First-principles data

rutile MgF2 (P42/mnm) | r2SCAN | Voigt–Reuss–Hill shear modulus: 56.88 GPa | Young's modulus (Voigt–Reuss–Hill average): 145.6 GPa | elastic stiffness constant C11: 150.1 GPa | elastic stiffness constant C12: 101.0 GPa | elastic stiffness constant C13: 68.74 GPa; vs measured: shear modulus 54.7 GPa (298 K, ultrasonic pulse superposition), Young's modulus 138 GPa (298 K), C11 137 GPa (tetragonal, single crystal, 298 K), C12 88 GPa (single crystal), C13 61.5 GPa (tetragonal, single crystal, 298 K)
Mo2ZrO8 (Pmn2_1, no. 31) | MACE-MPA-0 (machine-learned potential) | average volume per atom: 20.2 A^3/atom; vs measured: volume 17.87 Å³/atom (diffraction)
Pt2YCa (P4/mmm, no. 123), -1.5% uniaxial strain along [001] | r2SCAN | lowest optical-branch frequency at the BZ center (negative for an imaginary mode): 72.45 1/cm
SnIn2TeO8 (Cmmm, no. 65), at 2 GPa | MACE-MPA-0+D3(BJ) (machine-learned potential) | lowest optical-branch frequency at the BZ center (negative for an imaginary mode): 69.56 1/cm
K3Sb (P63/mmc) | PET-OMAD-S (machine-learned potential) (remark: without LO-TO splitting) | highest Γ-point phonon frequency: 130 1/cm
ZrMgNa2Se4 (P2/m, no. 10) | MACE-MPA-0 (machine-learned potential) | average volume per atom: 23.6 A^3/atom
MnSeF (P3m1) | rVV10 | lowest optical-branch frequency at the BZ center (negative for an imaginary mode): 133.6 1/cm
NbSr2O4 (I4/mmm, no. 139), at 5 GPa | AM05 | calculated band gap: 0.00 eV
hexagonal GeO2, +1.5% biaxial strain in the (0001) plane | PBEsol | calculated band gap: 3.32 eV; vs measured: unstrained GeO2 (hexagonal, quartz type, P3121): band gap 6.6 eV
GaLaCaSi (Amm2, no. 38) | mBEEF | density of states within about 0.2 eV of the Fermi energy: 0.374 states/eV per atom | Fermi-surface average of vF: 3.330 10⁵ m/s
SnZrHf2S8 (C2/m, no. 12) | r²SCAN+rVV10 | mean interatomic distance between sulfur and its 3 nearest neighbouring atoms: 2.560 Å
NbZrBa2O6 (Fm-3m, no. 225), at 6 GPa | r2SCAN | average volume per atom: 13.9 A^3/atom
AgGaO2 (I-42d) | PBEsol | density of states within about 0.2 eV of the Fermi energy: 0.271 states/eV per atom
Cd2MgSeTe2 (Cm, no. 8) | PBEsol | lowest optical-branch frequency at the BZ center (negative for an imaginary mode): 37.49 1/cm
SnBaTe (P-6m2, no. 187) | PET-OMat-S (machine-learned potential) | Voigt–Reuss–Hill shear modulus: 7.88 GPa | Young's modulus (Voigt–Reuss–Hill average): 21.58 GPa | elastic stiffness constant C11: 48.27 GPa | elastic stiffness constant C12: 39.25 GPa | elastic stiffness constant C13: 15.80 GPa | elastic stiffness constant C33: 30.59 GPa
MoSSe (P21/m), on the lattice of SnSSe | PBEsol+DMFT | largest screened d-shell local moment in the paramagnetic phase: 1.292 μ_B | largest instantaneous d-shell magnetic moment: 2.158 μ_B
SnIn6ZnN8 (P-42m, no. 111) | PBEsol | B0: 137 GPa
wurtzite-stannite Cu2MgSiSe4, +2.4% uniaxial strain along [010] | HSE06 | calculated minimum direct energy gap: 2.077 eV
AlSnRbF6 (P1, no. 1) | HSE06 | calculated minimum direct energy gap: 6.188 eV | orientationally averaged effective hole mass (harmonic average): 1.998 m₀
Cd4SeS2Te (Cm) | PBEsol | average volume per atom: 27.8 A^3/atom
Ta2MgO6 (C2/m, no. 12) | HLE16 (remark: doubtful) | electron band mass: 1.69 m₀
CuCNO (P6_3mc, no. 186) | PBEsol | orientationally averaged electronic relative permittivity εr,∞: 4.267 | polarization-averaged long-wavelength refractive index: 2.066
Ag2MgSiS4 (I-42m, no. 121), at 1 GPa | PET-OMat-S+D3(BJ) (machine-learned potential) | average volume per atom: 20.9 A^3/atom
SnCo8 (I4/mmm, no. 139) | PBEsol+SOC | density of states within about 0.2 eV of the Fermi energy: 1.081 states/eV per atom | maximum spin magnetic moment on a single atom: 1.487 μ_B | max. abs. orbital moment on a single atom: 0.077 μ_B
ordered PbS0.8Te0.2 (R-3m, no. 166), -1% biaxial strain in the (11-20) plane | PET-OMat-S (machine-learned potential) | E_strain: 1.458 meV atom⁻¹ | mean in-plane stress σ∥ (positive = tensile): -0.846 GPa
CuAg5 (Pmmm, no. 47) | PET-MAD-S 1.6 (machine-learned potential) | B0: 93 GPa
PbSc (Cmcm, no. 63) | HISS | lowest optical-branch frequency at the BZ center (negative for an imaginary mode): 35.36 1/cm
ZrCaCl6 (Fm-3m, no. 225) | r2SCAN | heat of formation: -2.28 eV per atom
AlCu2Mo3 (P4/mmm, no. 123) | PET-OMat-S (machine-learned potential) | heat of formation: 0.11 eV per atom
AlTlS2 (I-4m2, no. 119) | MACE-MPA-0 (machine-learned potential) | heat of formation: -0.82 eV per atom
CuScSrTe3 (Cmcm, no. 63) | LDA | heat of formation: -1.15 eV per atom
ZnAgSr2 (P4/mmm, no. 123) | r2SCAN | phonon-limited basal-plane resistivity at 300 K: 26.09 μΩ·cm | c-axis electron-phonon resistivity at 300 K: 23.45 μΩ·cm | electron-phonon coupling constant λ: 0.543 | conduction-electron mean free path at 300 K: 5.364 nm